Calculated properties

Crystal, Space group, System, Method, Result, lab value
wurtzite InP, P63mc, -, PBE, "stiffness matrix element C33 118.4 GPa; stiffness matrix element C44 25.76 GPa; Voigt-Reuss-Hill Poisson ratio ν_VRH 0.279; hardness (Vickers, empirical estimate) 4.644 GPa; polycrystalline longitudinal sound velocity 4.682 km/s; isotropic aggregate VS 2.594 km/s", "InP (F-43m): Poisson's ratio = 0.292 (isotropic average of measured elastic constants), microindentation hardness = 540 kgf/mm²; InP (zincblende, F-43m): longitudinal speed of sound = 5.13 km/s (300 K), transverse speed of sound = 3.1 km/s (300 K)"
K2O6BrCl, "R3m, #160", -, LDA, CBM effective mass 0.98 mₑ, -
GaAlAsP, "Pm, #6", -, HSE06@PBE, calculated direct band gap 2.098 eV, -
HgCd2S2Se, "P3m1, #156", -, LDA, lowest optical-branch frequency at the BZ center (negative for an imaginary mode) 26.96 cm-1, -
ScAlO3 perovskite, -, -1.5% uniaxial strain along [001], rigid-ion Morse (force field), mean atomic volume 9.4 Å³/atom, unstrained ScAlO3 (Pnma): volume = 9.30 Å³/atom (diffraction)
Ge3Si2, R3m, -0.8% biaxial strain in the (0001) plane, GFN1-xTB (tight binding), mean atomic volume 23.1 Å³/atom, -
NbMoN, "P3m1, #156", -, PBEsol, volumetric mass density 8.791 g/cm³; ⟨dNN⟩ 2.110 angstrom; unit cell dimension a 3.090 angstrom; length of lattice vector c 4.634 angstrom; average nearest-neighbor distance at the 3-coordinate Nb site 2.138 angstrom, -
MgAl2SiO6, "P-3m1, #164", "+3% biaxial strain in the (0001) plane, other dimensions held", PBE+D3(BJ), calculated direct band gap 0.679 eV, -